| Formula | Symmetry | Case | Functional | Result | experiment |
|---|---|---|---|---|---|
| L21 AlCo2Fe | - | -1% equibiaxial strain in (001) | HISS | net magnetic moment 1.39 μB per atom | unstrained AlCo2Fe (Fm-3m): saturation moment per atom 1.175 μB (polycrystal, 10 K, M-H loop) |
| body-centered cubic Li | - | uniaxially strained by +2.4% along [001] | r²SCAN | density 0.548 g/cm³; mean distance to the nearest neighbour 3.012 Å; shortest distance from Li to its first shell of neighbours 3.012 Å; longest distance from Li to its first shell of neighbours 3.012 Å; mean transverse strain -1.201 % | unstrained Li (Im-3m): density 0.534 g/cm³ (specific gravity) |
| Fe3La2Si6Y | C2/m | - | r²SCAN | lattice constant a 6.779 Å; lattice constant b 11.73 Å; lattice constant c 5.742 Å; density 5.558 g/cm³; mean distance to the nearest neighbour 2.506 Å; β of the conventional cell 113.1 ° | - |
| CuMo4Pt3 | Cmm2 | - | vdW-DF-cx | density of states within about 0.2 eV of the Fermi level 0.652 states/eV per atom | - |